Calculated properties

Q: What does r²SCAN give for SrCaTi₂O₆ [I4̄2m]?
A: The volume per atom is 11.6 Å3/atom.

Q: What does SevenNet-0 (machine-learned potential) give for Hf2TiGeO8 [Cm]?
A: The volume per atom is 13.3 Å3/atom.

Q: What does GGA-PBEsol give for YScGa2O6 [P-3m1]?
A: The average electron effective mass is 0.36 m_0.

Q: What does GGA-PBEsol give for VTaO₂Se₂ [Cmmm]?
A: The a is 6.578 Å, the unit-cell parameter b is 8.829 Å, the lattice constant c is 3.174 Å, the ρ is 7.600 g/cm3 and the mean nearest-neighbour (NN) spacing is 2.167 Å.

Task: estimate the GGA-PBEsol result for BaCaZr₂O₆ [P4/mmm].
Answer: average electron effective mass 0.49 m_0

Q: What does GGA-PBEsol give for CdZn₂Te₃ [I4̄m2] (under +1.5% shear between [001] and [110])?
A: The lowest zone-center optical phonon frequency (negative if imaginary) is 39.32 1/cm.

Task: estimate the GGA-PBE result for tetragonal GeS₂ [I4̄2d].
Answer: theoretical direct gap Eg,dir 2.519 eV

Q: What does GGA-PBEsol give for MoRhNi₂ [P3m1]?
A: The ρ is 10.40 g/cm3, the mean nearest-neighbour (NN) spacing is 2.519 Å, the a is 2.666 Å, the lattice constant c is 8.200 Å and the ⟨d⟩ from the Ni site to its 12 NNs is 2.593 Å.

Task: estimate the GGA-PBE result for Ti3N2O3 [Cmc21] (+1.6% biaxial strain in the (001) plane) (remark: doubtful).
Answer: hole effective mass (harmonic mean over directions) 1.760 m_0

Q: What does LDA give for ZrTi₄Nb₃N₈ [R3m] (+2% [0001] uniaxial strain)?
A: The density of states within about 0.4 eV of the Fermi energy is 0.399 states/eV per atom, the E_strained − E_unstrained is 4.479 meV atom⁻¹ and the axial stress under uniaxial loading (tensile positive) is 7.048 GPa.

Task: estimate the PBE+U result for Eu₆Os₇Ga₁₆ [Fm3̄m].
Answer: largest single-site spin moment (m_max) 6.720 μ_B

When CaSO4 (Cmcm) is measured, the highest zone-centre phonon is 1160 cm⁻¹ (Raman).
Q: What does MACE-MPA-0 (machine-learned potential) give for CaSO₄ [F4̄3m] (remark: without LO-TO splitting)?
A: The highest phonon wavenumber at q = 0 (without LO–TO splitting) is 1056 1/cm.

Task: estimate the AM05 result for ScN [Fm3̄m] (under 9 GPa pressure).
Answer: density of states at the Fermi level 0.033 states/eV per atom

Q: What does r2SCAN+D3(BJ) give for In₅Ga₃Se₅S₃ [Pm] ((001) plane strained biaxially by +2%)?
A: The a is 6.845 Å, the unit-cell parameter b is 3.926 Å, the lattice constant c is 16.18 Å, the ρ is 4.866 g/cm3, the mean nearest-neighbour (NN) spacing is 2.509 Å and the minimum first-shell coordination distance d_min of Ga is 2.363 Å.

Task: estimate the LDA result for BaSnO2 [P4mm].
Answer: bulk modulus B0 73 GPa

As measured, FePt (P4/mmm) has a saturation moment per atom of 1.7 μB (magnetization).
Q: What does vdW-DF-C09 give for FePt [R-3m]?
A: The net magnetization is 1.58 μB per atom.

Q: What does vdW-DF give for an isolated sheet of VS₂ (remark: doubtful)?
A: The E_vac − EF is 5.64 eV.

Q: What does SevenNet-0+D3(BJ) (machine-learned potential) give for InGaSeTe [P6̄m2] (remark: without LO-TO splitting)?
A: The highest phonon wavenumber at q = 0 (without LO–TO splitting) is 245 1/cm.

In experiments on Zn0.75Mg0.25S (alloy, P63mc), the band gap is 3.95 eV (film, 300 K, optical transmission).
Task: estimate the AM05 result for MgZn3S4 [P3m1].
Answer: theoretical direct gap Eg,dir 2.304 eV

Experiment gives Si0.5Ge0.5 (alloy, amorphous) an optical gap of 1.43 eV (film, hydrogenated a-Si,Ge:H, about 50 at.% Ge, magnetron sputtered, Tauc plot).
Task: estimate the GGA-PBEsol result for SiGe [Pmma].
Answer: theoretical electronic band gap 0.25 eV

Task: estimate the GGA-PBE result for FeNiGe₂O₆ [R3̄] (remark: not the ground state; doubtful).
Answer: net magnetization 0.60 μB per atom

Q: What does PBE+U give for NaV₈O₁₃ [P1]?
A: The a is 6.528 Å, the unit-cell parameter b is 6.559 Å and the lattice constant c is 6.562 Å.

Experimentally, NbP (I41md) has a C44 of 109 GPa (tetragonal non-centrosymmetric, single crystal, 77 K, ultrasound pulse-echo).
Task: estimate the GGA-PBE result for NbP [I4₁md].
Answer: C44 99.18 GPa, Voigt-Reuss-Hill Poisson ratio ν_VRH 0.263, polycrystalline longitudinal elastic wave velocity vl 7.180 km s⁻¹, isotropic aggregate VS 4.070 km s⁻¹ and Debye temperature from elastic wave velocities 535.0 K

Task: estimate the GFN1-xTB (tight binding) result for Ga₄NP₂As [Amm2] (under 8 GPa pressure).
Answer: volume per atom 18.6 Å3/atom

Task: estimate the HSE result for an isolated sheet of GdYBr₆ (in-plane strain: +1%, biaxial).
Answer: theoretical electronic band gap 5.44 eV

Q: What does GGA-PBE give for Cd₅S₃Se₂ [R3m]?
A: The theoretical direct gap Eg,dir is 0.643 eV.

Q: What does GLLB-SC give for GaBN₂ [P6̄2m] (under 0.5 GPa pressure) (remark: doubtful)?
A: The hole effective mass (harmonic mean over directions) is 1.329 m_0.

Task: estimate the rev-vdW-DF2 result for ZnSnPAs [Pmm2].
Answer: volume per atom 24.9 Å3/atom

Task: estimate the LDA result for W3MoS6Se2 [Imm2] (+2% biaxial strain in the (010) plane).
Answer: volume per atom 18.2 Å3/atom

Q: What does r²SCAN give for KNa₇B₄O₁₀ [P1]?
A: The average electron effective mass is 0.52 m_0.

Q: What does LDA give for CuGaO₂ [I4mm] (under 4 GPa pressure)?
A: The average band velocity magnitude at EF is 3.923 10⁵ m/s.

Q: What does PET-OMAD-S (machine-learned potential) give for ZrV4N5 [Immm]?
A: The formation energy per atom is -1.28 eV/atom.